{"formula": "tetragonal BaO₆PbZr₂", "sg": "No. 123", "xc": "HSE03", "computed direct gap E_g,dir [eV]": 4.499}
{"formula": "HfSSe", "sg": "P3m1", "case": "+3% uniaxial strain along [0001]", "xc": "PBE+D3(BJ)", "lowest ω_opt(Γ) (< 0 if imaginary) [cm^-1]": 106.1}
{"formula": "trigonal As₂BaHgSr", "sg": "No. 156", "case": "uniaxial strain ε = +4.5% along [1-100]", "xc": "PET-MAD-S 1.6 (machine-learned potential)", "mean atomic volume [Å³ per atom]": 31.3}
{"formula": "tetragonal ordered Zn₂Ge₀.₅Si₀.₅O₄", "sg": "No. 82", "xc": "rigid-ion Morse (force field)", "elastic constant C44 [GPa]": 69.06, "isotropic Poisson ratio (VRH)": 0.363, "aggregate compressional wave velocity V_P [km/s]": 6.217, "S-wave velocity of the polycrystalline material [km/s]": 2.883, "θ_D from elastic constants [K]": 425.9}
{"formula": "trigonal CeLaO₃", "sg": "No. 156", "case": "+2.4% biaxial strain in (0001), no Poisson relaxation", "xc": "DFT-PBEsol", "net magnetization [μ_B/atom]": 0.20}
{"formula": "trigonal zirconium diselenide", "sg": "No. 164", "case": "uniaxial strain ε = +2% along [1-100]", "xc": "PBE+D3(BJ)", "remark": "without LO-TO splitting", "highest phonon wavenumber at q = 0 (without LO–TO splitting) [cm^-1]": 244}
{"formula": "tetragonal AgCdSb₃", "sg": "No. 107", "xc": "DFT-PBE", "remark": "doubtful", "electronic DOS in a window of about ±0.2 eV centered on the Fermi energy [states/eV per atom]": 0.459}
{"formula": "hexagonal AlO₆ScY₂", "sg": "No. 187", "xc": "hybrid DFT (HSE06)", "computed direct gap E_g,dir [eV]": 4.879}
{"formula": "Cd4SeTe3", "sg": "Pmm2", "case": "-1.5% biaxial strain in the (100) plane", "xc": "DFT-PBEsol", "computed VBM–CBM gap [eV]": 0.50}
{"formula": "tetragonal rubidium tetrafluoromanganate(II)", "sg": "No. 139", "case": "(001) plane strained biaxially by +0.75%", "xc": "DFT-PBEsol", "relative change in the (001) interplanar spacing [%]": -0.575}
{"formula": "tetragonal Fe₃Mn₃N₂Sn₂", "sg": "No. 115", "case": "(100) plane strained biaxially by +1.6%", "xc": "DFT-PBE", "computed VBM–CBM gap [eV]": 0.00}
{"formula": "3C-aluminum nitride", "case": "(111) plane strained biaxially by -1%", "xc": "vdW-DF-C09", "mean atomic volume [Å³ per atom]": 10.5, "measured": "unstrained AlN (P63mc): volume 10.43 Å³/atom (diffraction)"}